{"compound": "Ti₂GeSi₃", "space_group": "C2, monoclinic", "system": "As_Si (next to 5 Si and 5 Ti), 16.7% As-doped", "method": "PBE", "unit-cell parameter a [Å]": 4.897, "cell parameter along the b axis [Å]": 8.420, "unit-cell parameter c [Å]": 4.985, "average bond length at the dopant site (10 nearest neighbors) [Å]": 2.752, "volume change per atom [%]": 1.507}
{"compound": "InGa₂BP₄", "space_group": "Pmm2, orthorhombic", "method": "r2SCAN", "unit-cell parameter a [Å]": 3.726, "cell parameter along the b axis [Å]": 3.727, "unit-cell parameter c [Å]": 11.01}
{"compound": "Co₂GeSi", "space_group": "P2₁, monoclinic", "method": "PBEsol", "unit-cell parameter a [Å]": 4.474, "cell parameter along the b axis [Å]": 4.475, "unit-cell parameter c [Å]": 4.485}
{"compound": "Nb₂Si₃C₅", "space_group": "Imm2, orthorhombic", "method": "r2SCAN", "unit-cell parameter a [Å]": 3.162, "cell parameter along the b axis [Å]": 16.09, "unit-cell parameter c [Å]": 4.672}
{"compound": "TiNiSi₂", "space_group": "Pmm2, orthorhombic", "system": "Zn_Si (site 1 of 2), 1 out of 16", "method": "PBE", "unit-cell parameter a [Å]": 3.798, "cell parameter along the b axis [Å]": 3.826, "unit-cell parameter c [Å]": 3.555, "average bond length at the dopant site (12 nearest neighbors) [Å]": 2.656, "volume change per atom [%]": 0.464}
{"compound": "cadmium telluride", "system": "Al_Cd, 1 out of 16", "method": "PBEsol", "unit-cell parameter a [Å]": 6.496, "average bond length at the dopant site (4 nearest neighbors) [Å]": 2.673, "volume change per atom [%]": -0.021}
{"compound": "Sn3Ge2SiN8", "space_group": "Pm", "system": "V substituting for Sn (site 1 of 3), 16.7% V", "method": "r2SCAN", "unit-cell parameter a [Å]": 8.347, "cell parameter along the b axis [Å]": 3.192, "unit-cell parameter c [Å]": 8.368, "average bond length at the dopant site (4 nearest neighbors) [Å]": 1.865, "volume change per atom [%]": -1.938}
{"compound": "GaAlPAs", "space_group": "R3m", "system": "Si substituting for Ga, 1 in 7", "method": "r2SCAN", "unit-cell parameter a [Å]": 3.920, "unit-cell parameter c [Å]": 19.29, "average bond length at the dopant site (4 nearest neighbors) [Å]": 2.348, "volume change per atom [%]": -0.767}
{"compound": "alpha-titanium nitride iodide", "system": "Cl_I, 1 out of 8", "method": "PBE+D3(BJ)", "unit-cell parameter a [Å]": 3.470, "cell parameter along the b axis [Å]": 3.939, "unit-cell parameter c [Å]": 8.841, "average bond length at the dopant site (2 nearest neighbors) [Å]": 2.488, "volume change per atom [%]": -1.378}
{"compound": "TaWMo₂P₄", "space_group": "Amm2, orthorhombic", "method": "PBEsol", "unit-cell parameter a [Å]": 3.224, "cell parameter along the b axis [Å]": 6.432, "unit-cell parameter c [Å]": 11.19}
{"compound": "Mg₃ZnO₄", "space_group": "Pm-3m, cubic", "system": "Li_Zn, 1 out of 8", "method": "PBEsol", "unit-cell parameter a [Å]": 4.218, "average bond length at the dopant site (6 nearest neighbors) [Å]": 2.151, "volume change per atom [%]": -0.668}
{"compound": "GaAlO₃", "space_group": "R3c, rhombohedral", "system": "Si_Ga, 1 out of 8", "method": "PBEsol", "unit-cell parameter a [Å]": 4.892, "unit-cell parameter c [Å]": 13.24, "average bond length at the dopant site (6 nearest neighbors) [Å]": 1.838, "volume change per atom [%]": 0.343}
{"compound": "CdZnPbO₄", "space_group": "Pmma, orthorhombic", "method": "PBE", "unit-cell parameter a [Å]": 6.358, "cell parameter along the b axis [Å]": 3.415, "unit-cell parameter c [Å]": 9.109, "crystal density [g cm⁻³]": 7.540, "avg. NN distance r_NN [Å]": 2.091, "average distance from Pb to its 6 nearest neighbors [Å]": 2.242}
{"compound": "BiSbSeTe₂", "space_group": "R3m, rhombohedral", "method": "PBE+D3(BJ)", "unit-cell parameter a [Å]": 4.237, "unit-cell parameter c [Å]": 29.44, "crystal density [g cm⁻³]": 7.237, "avg. NN distance r_NN [Å]": 3.012, "mean layer spacing [Å]": 9.812}
{"compound": "Ba₂TiRuO₆", "space_group": "P4/mmm, tetragonal", "method": "PBEsol", "unit-cell parameter a [Å]": 3.955, "unit-cell parameter c [Å]": 7.975}
{"compound": "Sc3AlN4", "space_group": "Pm-3m", "system": "Si substituting for N (next to 6 Sc), 1 in 16", "method": "PBE", "unit-cell parameter a [Å]": 4.499, "average bond length at the dopant site (6 nearest neighbors) [Å]": 2.405, "volume change per atom [%]": 4.700}
{"compound": "fergusonite lanthanum niobate", "space_group": "C2/c, monoclinic", "method": "PBEsol", "unit-cell parameter a [Å]": 7.248, "cell parameter along the b axis [Å]": 11.43, "unit-cell parameter c [Å]": 5.158, "crystal density [g cm⁻³]": 6.022, "avg. NN distance r_NN [Å]": 1.974, "conventional unit cell angle β [deg]": 130.2, "measured": "a = 5.558, b = 11.529, c = 5.201 Å (monoclinic fergusonite, 300 K, I2/a setting, powder XRD, on the paper's own axes), density = 5.906 g/cm³ (monoclinic, powder, X-ray density, XRD unit cell)"}
{"compound": "ScInGaN₃", "space_group": "P3m1, trigonal", "system": "Ge_Ga, 1 out of 4", "method": "PBE", "unit-cell parameter a [Å]": 3.441, "unit-cell parameter c [Å]": 8.366, "average bond length at the dopant site (4 nearest neighbors) [Å]": 1.978, "volume change per atom [%]": 0.903}
{"compound": "NbRh", "space_group": "P4/mmm, tetragonal", "system": "Zr_Nb, 1 out of 16", "method": "r2SCAN", "unit-cell parameter a [Å]": 2.869, "unit-cell parameter c [Å]": 3.829, "average bond length at the dopant site (12 nearest neighbors) [Å]": 2.862, "volume change per atom [%]": 0.785}
{"compound": "WReO6", "space_group": "P4/mmm", "method": "PBE", "unit-cell parameter a [Å]": 3.813, "unit-cell parameter c [Å]": 7.631}
{"compound": "BaPd2As2", "space_group": "P4/mmm", "method": "r2SCAN", "unit-cell parameter a [Å]": 4.375, "unit-cell parameter c [Å]": 5.818, "crystal density [g cm⁻³]": 7.456, "avg. NN distance r_NN [Å]": 2.741, "average distance from As to its 6 nearest neighbors [Å]": 2.675, "measured": "a = 4.346, c = 5.758 Å (CeMg2Si2 type)"}
{"compound": "RhPtO4", "space_group": "Cmmm", "system": "Bi substituting for Pt, 1 in 4", "method": "PBE", "unit-cell parameter a [Å]": 6.544, "cell parameter along the b axis [Å]": 6.544, "unit-cell parameter c [Å]": 3.200, "average bond length at the dopant site (6 nearest neighbors) [Å]": 2.147, "volume change per atom [%]": 4.343}
{"compound": "Al₃InPAs₂Sb", "space_group": "Amm2, orthorhombic", "method": "r2SCAN", "unit-cell parameter a [Å]": 3.780, "cell parameter along the b axis [Å]": 10.80, "unit-cell parameter c [Å]": 7.898}
{"compound": "LaAg₂", "space_group": "Fd-3m, cubic", "method": "PBEsol", "unit-cell parameter a [Å]": 8.088}